Computed values

At the HISS level, Cd2Mg3S2Te3 (space group R3m, no. 160) (under biaxial strain of -1% in the (0001) plane) shows a V/N of 29.3 Å³/atom.
According to r²SCAN, Au2Cu2SbSn (space group I4mm, no. 107) (under biaxial strain of +2% in the (001) plane) has an a of 4.295 Å, a unit cell dimension c of 12.21 Å, a density of 11.23 g/cm^3, an average nearest-neighbor distance of 2.683 Å, a smallest first-neighbour distance of antimony of 2.768 Å and a distance from Sb to its farthest first-shell neighbor of 3.045 Å.
According to r²SCAN, Lu2O7Ti2 (space group C2/m, no. 12) (uniaxially strained by +1.5% along [001]) (remark: without LO-TO splitting) has a highest-frequency Γ mode without LO–TO splitting of 852 1/cm.
According to SevenNet-l3i5 (machine-learned potential), La3PS2 (space group Immm, no. 71) (remark: without LO-TO splitting) has a highest-frequency Γ mode without LO–TO splitting of 276 1/cm.
At the MACE-MPA-0 (machine-learned potential) level, Al2Co2Ti (space group I4/mmm, no. 139) (remark: doubtful: it relaxed to a cell whose proportions differ from the given one's by over 8%) shows a Voigt–Reuss–Hill shear modulus of 70.41 GPa, a VRH Young's modulus of 184.4 GPa, an elastic tensor component C11 of 214.3 GPa, an elastic tensor component C12 of 125.5 GPa, an elastic tensor component C13 of 147.9 GPa and an elastic tensor component C33 of 181.0 GPa.
According to SevenNet-l3i5 (machine-learned potential), Ag3Cu2 (space group Immm, no. 71) (with the lattice vectors of Au2Ag3) (remark: without LO-TO splitting) has a highest-frequency Γ mode without LO–TO splitting of 124 1/cm.
According to HSE06+D3(BJ), Br3INV (space group P-1, no. 2) (remark: doubtful) has an electron effective mass m* of 4.94 m_e.
According to r²SCAN, ordered Sn0.125Ge0.75Si0.125 (space group I-4, no. 82) (under biaxial strain of +1% in the (001) plane) has a V/N of 24.1 Å³/atom.
Experiment gives unstrained AlO3Sc (Pnma) a volume of 9.30 Å³/atom (293 K, diffraction). At the MACE-MPA-0 (machine-learned potential) level, AlO3Sc (space group P21/m, no. 11) (under biaxial strain of +3% in the (100) plane) shows a V/N of 12.6 Å³/atom.
At the PET-MAD-S 1.6 (machine-learned potential) level, Rb2KI3 (space group P-3m1) shows a B0 of 11 GPa.
According to PET-OMAD-S (machine-learned potential), TiNbGe (space group P-62m) (remark: without LO-TO splitting) has a highest-frequency Γ mode without LO–TO splitting of 337 1/cm.
According to PET-OMat-S (machine-learned potential), TiWIr6 (space group P4/mmm) has a V/N of 14.6 Å³/atom.
At the GGA-PBEsol level, Ge2MgSiY (space group P3m1, no. 156) shows a B0 of 68 GPa.
At the r²SCAN level, In2Al2N3As (space group Cm) (on the lattice of In2Al2N3P) shows a lowest zone-center optical phonon frequency (negative if imaginary) of 81.72 1/cm.
At the HSE level, Hf2Mo (space group P4/mmm, no. 123) (with the lattice vectors of Ta2Mo) shows a calculated E_gap of 0.00 eV.
At the WC level, CoNiSi2Zr (space group I-4m2, no. 119) shows a mean density of states in a window of roughly ±0.2 eV centred on EF of 0.738 states/eV per atom, a spin polarisation in the vicinity of the Fermi level of 3.14 % and a largest local spin magnetic moment μ_spin of 0.339 Bohr magnetons.
At the GGA-PBEsol level, Ga3AlN3P (space group P3m1) shows an elastic tensor component C33 of 301.1 GPa, an elastic tensor component C44 of 60.96 GPa, a Poisson's ratio (Voigt–Reuss–Hill average) of 0.290, a theoretical Vickers hardness (Hv, empirical model) of 10.49 GPa, a polycrystalline P-wave velocity of 6.954 km/s and an isotropic aggregate VS of 3.781 km/s.
According to TASK, KSrSCl (space group R3m) has a calculated minimum direct energy gap of 5.542 eV.
In experiments on PbS2Sn (Pnma), the optical gap is 1.05 eV. According to HSE, PbS2Sn (space group Amm2, no. 38) has a calculated E_gap of 1.04 eV.
According to GGA-PBEsol, AgAuGa2Se4 (space group I-4, no. 82) has a V/N of 24.2 Å³/atom.
As measured, NiSn (P63/mmc) has a volume of 18.18 Å³/atom (diffraction). According to vdW-DF2, NiSn (space group P6/mmm, no. 191) has a V/N of 19.7 Å³/atom.
According to r²SCAN, CdCsNaO2 (space group C2/m, no. 12) has a V/N of 19.5 Å³/atom.
At the optB88-vdW level, LaRu2Sn2Y (space group P4mm, no. 99) shows a mean density of states in a window of roughly ±0.2 eV centred on EF of 0.742 states/eV per atom.
At the HSE03 level, alpha-O shows a largest local spin magnetic moment μ_spin of 0.670 Bohr magnetons.